Calculated properties

| formula | symmetry | system | theory | remark | result | experimental value |
|---|---|---|---|---|---|---|
| Al0.67Sc0.33N in the zinc blende structure with zinc occupying 6.25% of the cation sites and compensating vacancies at 2.08% of the nitrogen sites | - | stress-free, one quasi-random Al29Sc16Zn3N47 cell | PBEsol | not checked against measurements | lattice constant a 4.542 Å | - |
| Hf0.5Zr0.5O2:Dy (Pca2₁, 18.8% cation-site substitution, 4.69% of O sites vacant for charge balance) | - | stress-free, one quasi-random Hf13Zr13Dy6O61 cell | HSE06 | not checked against measurements; the polar phase is strongly distorted; a more distorted form of the stress-free polar phase is lower | lattice constant a 5.253 Å; lattice constant b 5.136 Å; lattice constant c 5.148 Å | - |
| body-centered tetragonal indium | - | - | PBEsol | - | lattice constant a 3.2234 Å; lattice constant c 4.9209 Å | a = 4.594 Å (A6, 293 K) |
| germanium-doped Hf0.25Zr0.75O2 in the polar Pca2_1 phase, Ge on 3.12% of cation sites | - | stress-free, one quasi-random Zr24Hf7GeO64 cell | HSE06 | not checked against measurements | lattice constant a 5.278 Å; lattice constant b 5.041 Å; lattice constant c 5.072 Å | - |
| Al-substituted rutile TiO2 (16-f.u. supercell, 2 Al_Ti, 1 oxygen vacancy) | - | lowest arrangement found, (101) film at +1% biaxial strain, space group P1, the ideal rutile cell's axes | PBEsol | not checked against measurements; the rutile cell can't hold a distortion that may lower it; for one orientation of the dopants | lattice constant a 4.605 Å; lattice constant b 4.626 Å; lattice constant c 2.927 Å; volume per formula unit 31.17 Å³; largest deviation of a cell angle from 90° 1.1 degrees | - |
| Al0.75Sc0.25N:Ca (rock salt, 12.5 cation% Ca, 4.17% of N sites vacant for charge compensation) | - | stress-free, one quasi-random Al30Sc12Ca6N46 cell | PBEsol | not checked against measurements | lattice constant a 4.280 Å | - |
| TiOsSi | Ima2, No. 46 | axes c < a < b | r2SCAN | - | lattice constant a 7.090 Å; lattice constant b 11.163 Å; lattice constant c 6.472 Å | - |
| wurtzite GaN with 33.3% Y on the cation sublattice | - | (0001) film at -3% biaxial strain, one quasi-random Ga32Y16N48 cell | LDA | not checked against measurements | lattice constant a 3.266 Å; lattice constant c 5.420 Å | - |
| cubic Laves phase CaPt2 | - | - | r2SCAN | - | lattice constant a 7.652 Å | a = 7.629 Å (powder) |
| (001) TiO2/GeO2 SL (anatase) | - | 1 and 1 cation planes in turn, stress-free, space group I-4m2, the ideal anatase cell's axes a ≤ b | LDA | not checked against measurements | lattice constant a 3.667 Å; lattice constant b 3.667 Å; lattice constant c 9.610 Å; volume per formula unit 32.30 Å³ | - |
| zinc blende GaN with Be on 4.17% of the cation sites and O on 4.17% of the anion sites | - | stress-free, one quasi-random Ga46Be2N46O2 cell | PBEsol | not checked against measurements | lattice constant a 4.479 Å | - |
| Mg-Ta co-doped h-BN-like GaN (33.3% Mg, 16.7% Ta of cation sites), constrained to be planar | - | stress-free, one quasi-random Ga24Mg16Ta8N48 cell | PBEsol | not checked against measurements | lattice constant a 3.479 Å; lattice constant c 4.428 Å | - |
| GaN in the NaCl (B1) structure containing 37.5% scandium on the metal sites | - | stress-free, one quasi-random Ga30Sc18N48 cell | LDA | - | lattice constant a 4.288 Å | - |
| wurtzite GaN with Zn on 16.7% of the cation sites and Si on 16.7% of the cation sites | - | stress-free, one quasi-random Ga32Zn8Si8N48 cell | HSE06 | not checked against measurements | lattice constant a 3.157 Å; lattice constant c 5.131 Å | - |
| cubic rocksalt (B1) AlN with magnesium and titanium substituting 4.17% and 4.17% of the cations, respectively | - | stress-free, one quasi-random Al44Mg2Ti2N48 cell | r2SCAN+rVV10 | not checked against measurements | lattice constant a 4.056 Å | - |
| layered hexagonal (held flat) Al0.67Sc0.33N with Lu on 8.33% of the cation sites | - | stress-free, one quasi-random Al28Sc16Lu4N48 cell | r2SCAN+rVV10 | not checked against measurements | lattice constant a 3.477 Å; lattice constant c 4.352 Å | - |
| perovskite SmScO3 | - | stress-free, space group Pnma, pseudocubic axes a ≤ b ≤ c | LDA | this method missed its lab check | lattice constant a 3.919 Å; lattice constant b 3.940 Å; lattice constant c 3.940 Å; volume per formula unit 60.77 Å³ | - |
| zinc blende AlN with Hf on 18.8% of the cation sites and compensating vacancies on 6.25% of the cation sites | - | stress-free, one quasi-random Al36Hf9N48 cell | r2SCAN | not checked against measurements | lattice constant a 4.464 Å | - |
| TiO2 (anatase, 8 f.u. cell, 3 Ge in place of Ti) | - | one quasi-random cell, stress-free, space group P2, the ideal anatase cell's axes a ≤ b | LDA | not checked against measurements | lattice constant a 3.710 Å; lattice constant b 3.710 Å; lattice constant c 9.412 Å; volume per formula unit 32.39 Å³; largest deviation of a cell angle from 90° 0.2 degrees | - |
| Ni | Fm-3m | ferromagnetic | RPBE | - | lattice constant a 3.554 Å | a = 3.52 Å (cubic, 300 K) |
| polar orthorhombic Hf0.5Zr0.5O2 whose cation sites are 3.12% Al and 3.12% Ga, with 1.56% of the O sites vacant to compensate | - | stress-free, one quasi-random Hf15Zr15AlGaO63 cell | r2SCAN | not checked against measurements | lattice constant a 5.263 Å; lattice constant b 5.034 Å; lattice constant c 5.070 Å | - |
| Y-doped layered hexagonal Al0.75Sc0.25N (8.33% of cation sites, layers held flat) | - | stress-free, one quasi-random Al32Sc12Y4N48 cell | r2SCAN+rVV10 | not checked against measurements | lattice constant a 3.454 Å; lattice constant c 4.343 Å | - |
| wurtzite AlN with Sc on 16.7% of the cation sites, with the dopants filling adjacent basal planes in turn | - | stress-free, Al40Sc8N48 cell | LDA | - | lattice constant a 3.149 Å; lattice constant c 5.015 Å | - |
| wurtzite GaN with 25% Zn and 25% Si on the cation sublattice | - | stress-free, one quasi-random Ga24Zn12Si12N48 cell | HSE06 | not checked against measurements | lattice constant a 3.142 Å; lattice constant c 5.102 Å | - |